Calculated properties

| Formula | Space group | Case | Theory | Remark | Result | experiment |
|---|---|---|---|---|---|---|
| InB3N4 | Cm | - | LDA | - | mean electron effective mass 0.37 m_e | - |
| intermetallic TiVMoCo | F-43m, #216 | - | SCAN | - | formation energy -0.22 eV/atom | - |
| AcAgOS | P4/nmm, #129 | - | PBEsol | without LO-TO splitting | highest zone-center phonon frequency 441 cm-1 | - |
| ordered InP0.75As0.25 | Amm2, #38 | - | r²SCAN | without LO-TO splitting | highest zone-center phonon frequency 322 cm-1 | - |
| zirconium carbide Zr3C | Immm, #71 | - | SevenNet-0 (machine-learned potential) | - | lowest optical phonon at the zone centre (negative if imaginary) 117.1 cm⁻¹ | - |
| In2Ge2O7 | Fd-3m | - | HSE06 | - | lowest optical phonon at the zone centre (negative if imaginary) 42.67 cm⁻¹ | - |
| Ca2HFCl2 | P-4m2, #115 | - | AM05 | - | mean electronic relative permittivity 3.461; long-wavelength refractive index (mean over directions) 1.861; birefringence (extraordinary less ordinary index) 0.002 | - |
| Mo | - | -0.8% biaxial strain in the (111) plane | LDA | - | density of states within about 0.2 eV of the Fermi level 0.621 states/eV per atom; mean Fermi velocity 8.230 10⁵ m/s; Drude plasma energy (mean over directions) 9.187 eV; Drude plasma energy (in the basal plane) 9.200 eV; Drude plasma energy (along c) 9.162 eV; resistivity times mean free path, ρλ (mean over directions) 5.576 10⁻¹⁶ Ω m² | Mo (Im-3m): product of resistivity and mean free path 7.7 10⁻¹⁶ Ω m² (film, 295 K, by Fuchs' model, Fuchs-Sondheimer fit of resistivity against thickness); unstrained Mo (Im-3m): plasma energy 7.46 eV (Drude fit by eye to infrared optical constants), plasma energy 5.78 eV (from infrared Drude fit, optical), plasma energy 7.5 eV |
| intermetallic HfScPdAu3 | Imm2, #44 | - | vdW-DF-cx | doubtful: it includes the strain energy of another functional's geometry | energy of mixing from Sc2PdAu3 and Hf2PdAu3 in the P4mm structure -18.75 meV/atom | - |
| In2AlP2As | P-3m1, #164 | - | PBEsol | - | bulk modulus 86 GPa | - |
| Ba2MgCaSe4 | P2/m | - | r²SCAN | - | formation energy -2.05 eV/atom | - |
| nickel gallium germanide Ni9Ga2Ge | P-3m1, #164 | - | r2SCAN+rVV10 | - | formation energy -0.28 eV/atom | - |
| cadmium nitride CdN6 | C2, #5 | - | HISS+SOC | - | volume 15.3 Å³/atom | - |
| intermetallic Ag2ScPd2 | C2/m, #12 | - | PBEsol | - | longitudinal speed of sound in a polycrystal 4.512 km/s; transverse speed of sound in a polycrystal 2.132 km/s; elastic Debye temperature 281.9 K | - |
| ordered GaP0.6Sb0.4 | I-4m2, #119 | - | PBEsol | - | formation energy -0.23 eV/atom | - |
| cesium gold cadmium telluride CsAuCdTe2 | Cmme, #67 | - | r2SCANh | - | calculated band gap 2.64 eV | - |
| vacancy-ordered double perovskite Rb2SnCl6 | - | -2% uniaxial strain along [001] | PBEsol | - | static dielectric constant 7.7 | - |
| B2 CsI | - | - | PBEsol | - | Poisson's ratio (Hill average) 0.244; longitudinal speed of sound in a polycrystal 2.227 km/s; transverse speed of sound in a polycrystal 1.296 km/s; elastic Debye temperature 119.8 K | Poisson's ratio 0.26 (CsCl type), longitudinal speed of sound 2.225 km/s (CsCl type, 286 K, Hill average of single-crystal elastic constants, ultrasonic pulse), transverse speed of sound 1.267 km/s (CsCl structure, polycrystal, derived from elastic constants and density, VRH average), Debye temperature 124 K (single crystal, calorimetric, specific heat at 1.7-20 K) |
| ordered MgSe0.625S0.375 | I4/mmm, #139 | - | PBEsol | - | mean lattice thermal conductivity at 300 K 6.129 W/(m K); lattice thermal conductivity across the c axis at 300 K 6.171 W/(m K); lattice thermal conductivity along the c axis at 300 K 6.046 W/(m K); mean lattice thermal conductivity at 300 K with a single isotope of each element 6.221 W/(m K) | - |
| CsGaPH | P3m1 | - | PBEsol | - | bulk modulus 38 GPa | - |
| intermetallic TiTaNbRh | F-43m, #216 | - | PBEsol | - | lowest optical phonon at the zone centre (negative if imaginary) 169.4 cm⁻¹; electrons' mean free path at 300 K 5.552 nm | - |
| yttrium iron zinc carbide Y2FeZnC | P4/mmm, #123 | +1.2% uniaxial strain along [110] | PBEsol | without LO-TO splitting | highest zone-center phonon frequency 756 cm-1 | - |
| CuIr3 | Cmmm | +1.2% uniaxial strain along [100] | HSE06 | - | volume 13.7 Å³/atom | - |
| indium aluminum gallium telluride In2AlGaTe4 | I-42m, #121 | - | PBEsol | - | formation energy -0.30 eV/atom | - |